r2SCAN predicts that Mo3TiSi2C6 [No. 156] (+0.75% [0001] uniaxial strain) has a lowest zone-center optical phonon frequency (negative if imaginary) of 49.60 cm⁻¹.

PET-OMat-S (machine-learned potential) predicts that chalcopyrite copper aluminum diselenide (+2.25% [110] uniaxial strain) has a volume per atom of 22.3 A^3/atom. Experimentally, unstrained CuAlSe2 (I-42d) has a volume of 21.54 Å³/atom (diffraction).

RPA@r2SCAN gives InAsO2 [No. 166] an E_f of -1.20 eV/atom.

LDA predicts that AuPdAgLa [No. 47] has an electronic DOS in a window of about ±0.2 eV centered on the Fermi energy of 0.479 states/eV per atom and an avg. Fermi velocity vF of 5.741 10⁵ m/s.